Simulation summary

Within PBE+D3(BJ), Cs2ZnS2 (Ibam) (+4.5% biaxial strain parallel to (001)) is found to have an energy difference ΔE with respect to the unstrained lattice of 15.13 meV atom⁻¹ and an average in-plane normal stress (+ tensile, − compressive) of 1.460 GPa. Within PBE+D3(BJ), niobium disulfide (NbS2) (P-3m1) (remark: without LO-TO splitting) is found to have a top zone-centre optical mode of 406 cm^-1. As measured, NbS2 (3-layer polytype, R3m) has a highest zone-centre phonon of 450 cm⁻¹ (Raman spectroscopy). RbBa2PCl2 (P-6m2) was studied in TPSS, where its calculated energy gap equals 1.6 eV. AgAlSSe (R3m) (+3% (0001) biaxial strain, out-of-plane dimension fixed) was studied in revPBE+D3(BJ), where its energy difference ΔE with respect to the unstrained lattice equals 14.34 meV atom⁻¹ and its average in-plane normal stress (+ tensile, − compressive) equals 3.224 GPa. ordered Sr0.5Ba0.5HfO3 (Cmmm) (using the SrBaTi2O6 cell parameters) was studied in GGA-PBE, where its CBM effective mass equals 0.44 m₀. Within HSE, Ca2TiVO6 (P4/mmm) (under 6 GPa pressure) is found to have a calculated energy gap of 0.0 eV. HfZrSiTa (Pm) was studied in r²SCAN, where its heat of formation equals -0.3 eV atom⁻¹. Within revTPSS, CoPt (Pm-3m) (remark: doubtful) is found to have a Fermi-surface average of vF of 2.987 10⁵ m/s. Within GGA-PBEsol, ordered Hf0.75Zr0.25O2 (Pmmm) is found to have a V/N of 11 Å^3/atom. Within GGA-PBE, PtSi2C2Sn (Imm2) (+2% strain applied along the [100] axis) is found to have a V/N of 15 Å^3/atom. chromium(II) bromide (CrBr2) (P-1) (-1% biaxial strain parallel to (001)) was studied in PBE+D3(BJ), where its maximum first-shell bond length around chromium equals 2.520 Å and its perpendicular strain ε⊥ along the (001) normal equals 0.765 %. Within HSE06@PBE, Cs2PbZnBr6 (Pmm2) (under 2 GPa pressure) is found to have a calculated Eg^dir of 2.238 eV.